Computed values

## TiAl3-type TaPt₃
r²SCAN+rVV10 results
volume per atom: 15 Å³/atom
observed: TaPt3 (Pmmn): volume 15.39 Å³/atom (diffraction)

## monoclinic TiAl₆ (space group C2/m, monoclinic)
BEEF-vdW results
density of electronic states g(E) within roughly 0.2 eV on either side of the Fermi level: 0.688 states/eV per atom

## chalcopyrite silver gallium selenide
HSE06 hybrid DFT results
calculated band gap Eg: 1.4 eV
observed: band gap 1.74 eV (chalcopyrite, direct)

## triclinic Au₄S₄IBr₃ (space group P1, triclinic)
optB86b-vdW results
CBM effective mass: 0.52 m0

## monoclinic ordered Sc₀.₂₅Al₀.₇₅N (space group Pm, monoclinic), ε_biax = +2% in the (100) plane
r2SCAN meta-GGA results
volume per atom: 12 Å³/atom

## rhombohedral LiAuH₂ (space group R-3m, rhombohedral)
PBEsol+D3 results
lowest zone-center optical phonon frequency (negative if imaginary): 267.2 1/cm

## B3P2Sb (space group P3m1), -0.75% biaxial strain in the (0001) plane
r2SCAN meta-GGA results
strain perpendicular to the (0001) plane: 0.163 %

## cubic ZrCo₂Zn (space group Fm-3m, cubic)
PBEsol+DMFT results
maximum dynamically screened moment of a d shell in the paramagnetic state: 0.108 Bohr magnetons
maximum instantaneous local moment of a d shell: 1.396 Bohr magnetons
effective mass enhancement: 1.333